Computed values

Eu1 Lu1 N2 (space group P4/nmm) | DFT-r2SCAN | largest local moment 6.17 μB | net magnetization 1.19 T | unsigned degree of spin polarisation at EF 100 % | magnetic energy difference ΔE = E_other − EFM (lowest-energy other order) 4 meV per magnetic atom
Ni2FeS4 (space group Fd-3m) | DFT-r2SCAN | largest local moment 3.18 μB | net magnetization 0.19 T | unsigned degree of spin polarisation at EF 58 % | magnetic energy difference ΔE = E_other − EFM (lowest-energy other order) 131 meV per magnetic atom
Gd2CHF (space group P3m1) | DFT-r2SCAN | largest local moment 6.92 μB | net magnetization 0.00 T | magnetic energy difference ΔE = E_other − EFM (lowest-energy other order) -2 meV per magnetic atom
Ge2 Mn2 Tb1 (space group I4/mmm) | DFT-PBE (remark: 4f moments left out) | largest local moment 2.13 μB | net magnetization 0.00 T | unsigned degree of spin polarisation at EF 0.0 % | magnetic energy difference ΔE = E_other − EFM (lowest-energy other order) -19 meV per magnetic atom [observed: ordered moment 8.81 μB (polycrystal, for Tb, 2 K, neutron powder diffraction)]
Ca5 Mn4 O10 (space group C2) | r2SCAN+U | largest local moment 4.20 μB | net magnetization 0.00 T | magnetic energy difference ΔE = E_other − EFM (lowest-energy other order) -6 meV per magnetic atom
Co1 K1 La1 O4 (space group P4/nmm) | r2SCAN+U (remark: the magnetic order is undecided) | largest local moment 2.29 μB | net magnetization 0.00 T | unsigned degree of spin polarisation at EF 0.0 % | magnetic energy difference ΔE = E_other − EFM (lowest-energy other order) -1 meV per magnetic atom
Cr1 H2 O3 (space group P1) | DFT-r2SCAN | largest local moment 1.75 μB | net magnetization 0.49 T | magnetic energy difference ΔE = E_other − EFM (lowest-energy other order) 5 meV per magnetic atom
F7 Gd2 Na1 (space group C2/m) | DFT-PBE | largest local moment 6.81 μB | net magnetization 0.00 T | magnetic energy difference ΔE = E_other − EFM (lowest-energy other order) -1 meV per magnetic atom